Computed values

When Ba2TaSnO6 (P4/mmm) (-1.5% uniaxial strain along [110]) is calculated with DFT (r2SCAN), the lowest ω_opt(Γ) (< 0 if imaginary) is 75.48 cm⁻¹.

When CsKTl2Pb2 (P4mm, #99) is calculated with SevenNet-0 (machine-learned potential), the bulk modulus B0 is 7 GPa.

We ran MACE-MPA-0 (machine-learned potential) on V5Pd (Cmmm, #65) (at a pressure of 1.5 GPa) and found that its volume is 13.5 Å^3/atom.

Experimentally, Fe3Pt (Pm-3m) has a volume of 14.49 Å³/atom (diffraction). We ran BEEF-vdW on L12 Fe3Pt (Pm-3m, #221) and found that its volume is 13.2 Å^3/atom.

When LiTaIrAl (F-43m) (+3% biaxial strain in the (001) plane) is calculated with hybrid DFT (HSE06), the calculated lowest direct band-gap energy E_dir is 1.797 eV.

When HfRuI6 (P-31m, #162) ((0001) biaxial strain, ε∥ = +1.5%, ε⊥ = 0) is calculated with r2SCAN+D3(BJ), the calculated VBM–CBM gap is 1.49 eV.

We ran DFT-PBEsol on Ti2AlSiGe (Imm2, #44) (in the unit cell of Hf2AlSiGe) and found that its density of states within about 0.2 eV of the Fermi energy is 0.677 states/eV per atom.

We ran DFT-PBEsol on RbNa2AgSO (Pmn21, #31) and found that its electron effective mass is 0.60 m₀.

When MgZnO2 (P-3m1, #164) (ε_[0001] = +1%, uniaxial) is calculated with DFT (r2SCAN), the unit-cell parameter a is 2.989 Å, the unit-cell edge length c is 14.83 Å, the volumetric mass density is 5.282 g/cc, the average nearest-neighbour interatomic distance is 2.116 Å, the minimum distance from O to its nearest neighbors is 2.097 Å and the largest O–ligand distance in the first coordination shell is 2.145 Å.

When KLa2NbO6 (C2/m, #12) (biaxially strained by -1% in the (001) plane) is calculated with DFT-PBEsol, the elastic strain energy is 1.984 meV/atom and the mean in-plane stress σ∥ (positive = tensile) is -2.090 GPa.

We ran DFT-PBEsol on ScPtCoIn (F-43m, #216) and found that its lowest ω_opt(Γ) (< 0 if imaginary) is 131.3 cm⁻¹.

We ran PBEsol+U on Sc3ZnN (P63/m) and found that its density of states within about 0.2 eV of the Fermi energy is 0.601 states/eV per atom.

We ran PBEsol+SOC on CdSc3N (Pm-3m, #221) and found that its calculated VBM–CBM gap is 0.00 eV.

When PbSi7C2Ge6 (Imm2, #44) is calculated with DFT (LDA) (remark: doubtful: it includes the strain energy of another functional's geometry), the enthalpy of formation is 0.39 eV/atom.

We ran MS2 on TaHfWMo (F-43m) and found that its density of states within about 0.2 eV of the Fermi energy is 1.117 states/eV per atom and its avg. Fermi velocity vF is 5.658 10⁵ m/s.

When ZrCo2P2 (P-3m1, #164) (at a pressure of 4.5 GPa) is calculated with MACE-MPA-0 (machine-learned potential) (remark: without LO-TO splitting), the maximum zone-center phonon frequency (no LO-TO splitting) is 396 cm⁻¹.